ordered Al₀.₂Sc₀.₈N (space group R3̄m), under biaxial strain of +2% in the (0001) plane by PBE → calculated smallest direct gap 1.372 eV
BiTaK₂O₆ (space group Fm3̄m) by GW (G0W0 from PBEsol) → calculated smallest direct gap 1.909 eV
Hg₂Cd₄STe₅ (space group P3m1), [0001] axis strained uniaxially by +2% by HSE06 → calculated smallest direct gap 0.153 eV
beta-GaS (space group P63/mmc), -1.5% biaxial strain in the (0001) plane by PBE+D3 → calculated smallest direct gap 1.877 eV [expt.: unstrained GaS (P63/mmc): smallest direct gap = 3.05 eV]